Calculated properties

At the PBEsol level, ordered W0.75Mo0.25C (No. 35) shows a volume of 10.3 Å³/atom.
According to r²SCAN+D3(BJ), MgHfGa6 (P4/mmm) has a calculated band gap of 0.00 eV.
According to HSEsol+SOC, orthorhombic tungsten diphosphide (+2% biaxial (100) strain at constant perpendicular cell length) has a calculated band gap of 0.00 eV. Experiment gives unstrained WP2 (Cmc21) a band gap of 0 eV (a metal, no gap).
At the Stillinger-Weber (force field) level, Cd3 Hg3 S4 Te2 (No. 156) shows a volume of 27.5 Å³/atom.